| Crystal | Space group | Case | Method | Remark | Result | measured |
|---|---|---|---|---|---|---|
| SrO | F-43m | on the lattice of BaO | DD-r2SCANH | - | calculated VBM–CBM gap 4.8 eV | unstrained SrO (phase not stated): band gap 5.7 eV (indirect, approximate) |
| Co$_2$SrGe$_2$ | #139 | - | LAK | - | D(E) averaged from about 0.2 eV below to about 0.2 eV above E$_F$ 0.331 states/eV per atom | - |
| GaGeIO$_6$ | #149 | on the lattice of GaPbIO6 | DFT-HSE06 | - | calculated VBM–CBM gap 3.1 eV | - |
| Zn$_2$Cd$_2$SSe$_3$ | #160 | - | optPBE-vdW | - | volume 26 Å^3/atom | - |
| ZnCuSi | F-43m | on the lattice of AuCuSi | DFT (LDA) | - | D(E) averaged from about 0.2 eV below to about 0.2 eV above E$_F$ 0.306 states/eV per atom; mean magnitude of the group velocity on the Fermi surface 10.53 10⁵ m/s | - |
| 3R-MoS$_2$ | - | - | GFN1-xTB (tight binding) | doubtful: it relaxed to a cell whose proportions differ from the given one's by over 8%; without LO-TO splitting | highest optical phonon frequency at Γ 403 cm⁻¹ | MoS2 (P63/mmc): highest zone-centre phonon 470 cm⁻¹ (300 K, infrared reflectivity) |
| LaCo2SbAs | Fmm2 | - | r2SCAN+rVV10 | - | volume 19 Å^3/atom | - |
| La2PbSnO6 | R-3 | - | DFT-PBEsol | without LO-TO splitting | highest optical phonon frequency at Γ 589 cm⁻¹ | - |